First-principles data

formula  space group  experimental value  method  average volume per atom [Å^3/atom]
MnPaSbO6  P-31c  -  r2SCAN+U  13
Cs2CeNp3O12  R-3m  -  r2SCAN+U  19
KNaZrCl6  P-31c  -  r2SCAN+rVV10  29
YZnSi  I41md  -  r²SCAN  20
copper indium telluride  Pmn21  CuInTe2 (I-42d): volume = 29.33 Å³/atom (diffraction)  r2SCAN+rVV10  30
ZrNiAl2  Pnma  -  r²SCAN  16
Mg2In5Bi5  C2/m  -  r2SCAN+rVV10  30
HfPtZn  P-62m  -  r²SCAN  17